First-principles data

HSE06 predicts that an Ag-for-Hg substitution (AgHg) in Mg<sub>3</sub>HgSe<sub>4</sub> (space group Pmn2<sub>1</sub>) (1 in 4) (remark: doubtful: it includes the strain energy of another functional's geometry) has a ΔE<sub>sub</sub> of 1.5 eV.
mTASK gives the (100) Mn<sub>3</sub>Al<sub>2</sub>B<sub>2</sub> surface (space group Cmmm) (5.7 Å film) (remark: doubtful: the cells may differ in a second way, such as a distortion that only some of them made, so their differences needn't come from the stated change) a net spin moment of 1.3 μB/atom.
HSE06 gives Ba2Zn2SiSn (space group P-6m2) an electronic density of states near the Fermi level (within about 0.4 eV) of 0.261 states/eV per atom.
MACE-MPA-0 (machine-learned potential) predicts that a Li-for-Zn substitution (LiZn) in LaZnSi (space group P6<sub>3</sub>/mmc) (1 in 12) has a ΔE<sub>sub</sub> of 0.5 eV.
HSE06 gives the (100) tetragonal cesium strontium chloride surface (11.6 Å film) a computed energy band gap of 5.9 eV.
HSE06 predicts that the (101) surface plane of Ag<sub>2</sub>HgI<sub>4</sub> (silver mercuric iodide) (space group I-42m) (22.6 Å film) has an EA of 4.1 eV.
GFN1-xTB (tight binding) gives a Cu-for-Nb substitution (CuNb) (site 2 of 2) in NbSe<sub>2</sub> (niobium(IV) selenide) (space group P6<sub>3</sub>/mmc) (1 in 12) (remark: doubtful: it relaxed to a cell whose proportions differ from the given one's by over 8%) an electronic density of states near the Fermi level (within about 0.4 eV) of 1.019 states/eV per atom.
r2SCAN+D3(BJ) predicts that an ultrathin sheet of CdPSe<sub>2</sub>S (space group C2/m) (1 layer) has a hole eff. mass (directional harmonic avg.) of 0.552 m0.
r²SCAN predicts that a Co-for-Pt substitution (CoPt) in HfPtGe (space group P31m) (1 in 9) (remark: doubtful: the cells may differ in a second way, such as a distortion that only some of them made, so their differences needn't come from the stated change) has an electronic density of states near the Fermi level (within about 0.4 eV) of 0.379 states/eV per atom.
GGA-PBEsol predicts that the neutral Mg vacancy (VMg) (next to 12 Mg) in Mg<sub>14</sub>InBi (space group P-6m2) (48-atom cell) (remark: doubtful) has an electronic density of states near the Fermi level (within about 0.4 eV) of 0.413 states/eV per atom.
Experimentally, VSe2 (P-3m1) has a work function of 5 eV (film, 1 layer, 300 K, synchrotron photoemission). rVV10 predicts that an ultrathin sheet of VSe<sub>2</sub> (vanadium(IV) selenide) (space group P6<sub>3</sub>/mmc) (1 layer) has an E<sub>vac</sub> − E<sub>F</sub> of 5.1 eV.
SevenNet-0 (machine-learned potential) predicts that a neutral Mg vacancy in Mg2GdNi9 (space group R-3m) (36-atom cell, from the pure elements) has a formation enthalpy of 2.2 eV.
GGA-PBEsol predicts that the neutral Fe vacancy (VFe) in Mn<sub>7</sub>Fe (space group Fm-3m) (32-atom cell) (remark: doubtful: the result may have an error that comes from the set-up or the analysis) has a spin polarization near the Fermi level of 4.52 % and a net spin magnetization integrated over the cell of 0.695 μ_B.
r²SCAN gives the (010) surface of CdHg4S5 (space group Cm) (6.2 Å film) an ionization potential (IP) of 5.8 eV.
GGA-PBEsol gives ScAuGa (space group P-62m) a c<sub>33</sub> of 143.2 GPa, a c<sub>44</sub> of 76.89 GPa and a Poisson's ratio (Hill) of 0.275.
HSE06 predicts that a Pt-for-Si substitution (PtSi) in Nb<sub>3</sub>Si<sub>2</sub> (space group P4/mbm) (1 in 12) has an electronic density of states near the Fermi level (within about 0.4 eV) of 0.368 states/eV per atom.
MACE-MPA-0 (machine-learned potential) predicts that Hg<sub>2</sub>Zn<sub>2</sub>S<sub>3</sub>Te (space group P3m1) has a Hill-averaged shear modulus G<sub>H</sub> of 14.64 GPa, a Young's modulus (Voigt–Reuss–Hill average) of 39.64 GPa, a c<sub>11</sub> of 60.89 GPa, a c<sub>12</sub> of 32.26 GPa, a c<sub>13</sub> of 34.22 GPa and a c<sub>33</sub> of 89.37 GPa.
rev-vdW-DF2 predicts that RuNi<sub>3</sub>InSi<sub>7</sub> (space group Amm2) (middle pair) (remark: doubtful: it includes the strain energy of another functional's geometry) has a pair interaction energy (negative = attractive) of -0.135 eV.
r2SCAN+D3(BJ) predicts that an ultrathin sheet of ZrSe<sub>2</sub>Cl<sub>2</sub> (space group C2/m) (2 layers) has a cleavage energy E<sub>cl</sub> of 0.3 J m⁻².
HSE06 predicts that an ultrathin sheet of Sn<sub>2</sub>Te<sub>3</sub> (space group Pnma) (2 layers) has a computed energy band gap of 0.0 eV.
MACE-MPA-0+D3(BJ) (machine-learned potential) gives the neutral Ga vacancy (VGa) (site 1 of 7) in InGa<sub>7</sub>Te<sub>2</sub>Se<sub>6</sub> (space group P1) (32-atom cell, from the pure elements) a formation enthalpy of 2.4 eV.
LDA predicts that an ultrathin sheet of 3R-indium(II) selenide (1 layer) has an ionization potential (IP) of 6.0 eV.
When Cu3PSe4 (Pmn21) is measured, the band gap is 1.35 eV (optical band gap). TPSSh predicts that enargite-type copper selenophosphate (remark: doubtful: the result may owe much to the strain of another method's geometry) has a computed widest band gap in the vicinity of the Fermi level of 0.800 eV and a computed highest occupied to lowest unoccupied eigenvalue gap of 0.800 eV.
HSE06@PBE predicts that an ultrathin sheet of Sb4SSeTe4 (space group Cm) (2-layer) has a computed energy band gap of 0.6 eV.